- H1 Se1 Zr1 (space group Cm): r2SCAN+rVV10 net magnetic moment 0.00 μB/atom
- Mg1 O5 V2 (space group Cmcm): r2SCAN+DMFT at 600 K with no U on the anions, paramagnetic, at long wavelengths long-wave refractive index by DMFT 2.073
- Ba2 Li1 Sn6 (space group P-3m1): PBEsol density 6.42 g/cm³, energy above competing phases 7 meV/atom, states at Fermi level 0.44 per eV per atom
- Al3 Hf2 Mo1 (10-10) surface (space group P6<sub>3</sub>/mmc): r²SCAN work function 3.73 eV
- Ba3 N1 Sn1 (space group P4/mmm): HSE06 formation energy -0.53 eV/atom
- Co1 O6 Y3 (space group Cmc2<sub>1</sub>): HSE06 calculated least direct gap 3.33 eV, calculated band gap with spin-orbit coupling 3.32 eV
- Cu2 Sc1 Si2 (space group I4/mmm): r²SCAN width of the hyperbolic range of photon energy 0.00 eV, chroma C* 2, lightness L* 77, redness a* 1, yellowness b* 2, least plasma energy over polarisations 4.21 eV
- K2NdP5O15 (space group Cc): r²SCAN volume 14.1 Å³/atom
- Cu1 Er3 Ge1 S7 (space group P6<sub>3</sub>): r2SCAN+rVV10 (remark: 4f moments left out) net magnetic moment 0.00 μB/atom
- Co1 Ge3 Mn2 (space group Cmmm): r²SCAN formation energy -0.08 eV/atom
- As2 Mo1 Ti1 (space group Pmc2<sub>1</sub>): r²SCAN shear modulus 86 GPa, Young's modulus 215 GPa
- alamosite (lead metasilicate): r2SCAN0 static dielectric constant 13.1
- Al1 Cu1 Hg2 S4 (space group I-42m): DD-RSH-CAM with spin-orbit coupling calculated band gap 1.80 eV
- CdZn4S5 (space group I-4), temperature: 300: Boltzmann equation in r2SCAN mean lattice thermal conductivity at 300 K by the Boltzmann equation in r2SCAN 14.13 W/(m K), lattice thermal conductivity in r2SCAN at 300 K in the worst direction 13.41 W/(m K), ratio of the lattice thermal conductivity in r2SCAN at 300 K in the best direction to that in the worst 1.08, mean width of the phonons, as a share of their frequency, in r2SCAN at 300 K 1.5 %, share of the lattice thermal conductivity that is tunnelling between modes at 300 K by the Boltzmann equation in r2SCAN 1.04 %
- Cu2 In3 La3 (space group C2/m): r²SCAN density 7.11 g/cm³, energy above competing phases 37 meV/atom, cohesive energy 3.82 eV/atom, states at Fermi level 0.85 per eV per atom
- Al2 O7 Si2 (space group C2/c): r2SCAN+rVV10 shear modulus 88 GPa, Young's modulus 221 GPa
- CaBi3O6 (space group R-3): r²SCAN least plasma energy over polarisations 1.04 eV, ratio of the second-greatest to the greatest of the three principal plasma energies 0.24, share of sunlight that a flat surface absorbs 74 %, transmittance of daylight through a film 10 nm thick 83 %, plasmonic quality −ε1/ε2 at 633 nm 0.00, reflectance at 633 nm 15 %
- Mg1 O6 Ru2 (space group P4<sub>2</sub>/mnm): HSE06 (remark: with a line 100% as strong at 438 cm⁻¹) frequency of the strongest infrared line in HSE06 582 cm⁻¹
- Cd2 Hg1 Te3 (100) surface (space group Cmc2<sub>1</sub>): r2SCAN+rVV10 surface energy 0.28 J/m2
- Ca1 Ge1 Mn1 (space group P4/nmm): r²SCAN largest atomic moment 3.91 μB, magnetisation 0.00 T, lead of parallel spins over the best other order -322 meV per magnetic atom; vs experiment: ordered moment 3.34 μB (powder, for Mn, neutron diffraction)
- Li2 Pd1 (space group P6/mmm): r2SCAN+rVV10 plasma frequency along a 4.67 eV, plasma frequency along b 4.67 eV, plasma frequency along c 8.17 eV, highest plasma frequency of any direction 8.17 eV
- Ga2 La2 Si3 (space group C2/m): r2SCAN, quasi-harmonic to first order mean linear thermal expansion at 300 K by r2SCAN 11.61 10⁻⁶/K, mean linear thermal expansion from 300 to 1000 K by r2SCAN 12.3 10⁻⁶/K, mean Grüneisen parameter at 300 K by r2SCAN 1.44, thermal pressure coefficient at 300 K by r2SCAN 2.45 MPa/K
- ordered Hf<sub>0.5</sub>Ti<sub>0.5</sub>O<sub>2</sub> (space group P2<sub>1</sub>2<sub>1</sub>2): r²SCAN bulk modulus 219 GPa; vs experiment: Hf0.5Ti0.5O2 (columbite-type (alpha-PbO2), disordered cations, Pbcn): bulk modulus 147 GPa (ceramic, 300 K, high-pressure x-ray diffraction)
- BaCu2Sb2 (space group P4/nmm): r²SCAN formation energy -0.55 eV/atom